First-principles data

With DFT-PBEsol, we obtain for Ti5Sb (space group Cmmm) a formation energy of -0.26 eV/atom.
With PET-OMAD-S (machine-learned potential), we obtain for Cu4HfMg (space group F-43m) a longitudinal speed of sound in a polycrystal of 4.711 km/s, a transverse speed of sound in a polycrystal of 2.583 km/s and an elastic Debye temperature of 356.3 K.
Calculations on chalcopyrite GaAgTe2 (at 2 GPa) with CAM-B3LYP yield a calculated smallest direct gap of 3.623 eV. Measurements on GaAgTe2 (I-42d) at ambient pressure find a band gap of 1.32 eV.
Calculations on MoHf4N4 (space group I4/m) with PET-MAD-S 1.6 (machine-learned potential) yield a lowest optical phonon at the zone centre (negative if imaginary) of 103.8 cm⁻¹.
With HSE12s, we obtain for HfNbPtS6 (space group P3m1) a calculated band gap of 0.00 eV.
With DFT-PBEsol, we obtain for KSeO4 (space group P-1) a volume of 17.5 Å³/atom.
With GW (G0W0 from r2SCAN), we obtain for NaNCO (space group Cmcm) a calculated smallest direct gap of 8.387 eV.
With Stillinger-Weber (force field), we obtain for Hg3STe2 (space group Imm2) a bulk modulus of 48 GPa.
Calculations on TiMoSe2Te2 (space group C2/m) with r2SCAN+D3(BJ) yield a lattice constant a of 27.40 Å, a lattice constant b of 3.484 Å, a lattice constant c of 6.122 Å, a density of 6.494 g/cm³, a mean distance to the nearest neighbour of 2.597 Å and a β of the conventional cell of 102.9 °.
With evGW@r2SCAN, we obtain for ferroelectric NbLiO3 (space group R3c) a calculated smallest direct gap of 5.759 eV. As measured, NbLiO3 (R3c) has a smallest direct gap of 4.3 eV (single crystal, 298 K, direct transition).
Calculations on Cu2GeO3 (space group Imm2) with DFT-r2SCAN yield a density of states within about 0.2 eV of the Fermi level of 0.097 states/eV per atom.
With N12, we obtain for IrCu2 (space group Cmcm) a calculated band gap of 0.00 eV.